Calculated properties

With r2SCAN, we obtain for a (0001) film of Ag (about 7 Å thick, with Au for the outermost Ag) an electronic DOS in a window of about ±0.2 eV centered on the Fermi energy of 0.285 states/eV per atom.

With vdW-DF2, we obtain for a (11$\bar{2}$0)-oriented Ga$_2$NP surface (No. 156) (3.6 Å slab) a computed direct band gap of 2.174 eV.

Calculations on the (10-10) surface of PbCdSSe (P63mc) (3.6 Å film) with r2SCAN yield a computed band-gap energy of 1.7 eV.

With MACE-MPA-0 (machine-learned potential), we obtain for lithium nitrate (R-3c) a V/N of 10 A^3/atom.

Calculations on chlorine on the oxygen site ($\mathrm{Cl_{O}}$) (2-fold site) in titanium dioxide (TiO$_2$) (No. 139) (x_Cl = 4.17%) with LDA yield an a-axis lattice constant of 8.670 angstrom, a unit-cell edge length c of 3.763 angstrom, a mean dopant-site bond length (CN = 2) of 2.257 angstrom and a change in average atomic volume of 2.341 %.

Calculations on a (10$\bar{1}$0)-oriented h-magnesium oxide surface (12.1 Å slab) with PBEsol yield a computed band-gap energy of 3.1 eV. In the lab, bulk MgO (Fm-3m) shows a band gap of 7.77 eV (reflectance).

Calculations on CdHgZn$_3$S$_5$ (No. 160) with Stillinger-Weber (force field) yield a V/N of 22 A^3/atom.

Calculations on lead on the barium site ($\mathrm{Pb_{Ba}}$) in Ba$_3$W$_2$O$_9$ (No. 167) (sublattice concentration 1/6) with LDA yield a computed widest band gap in the vicinity of the Fermi level of 3.308 eV and a computed energy of the lowest unoccupied state relative to the highest occupied state of 3.308 eV.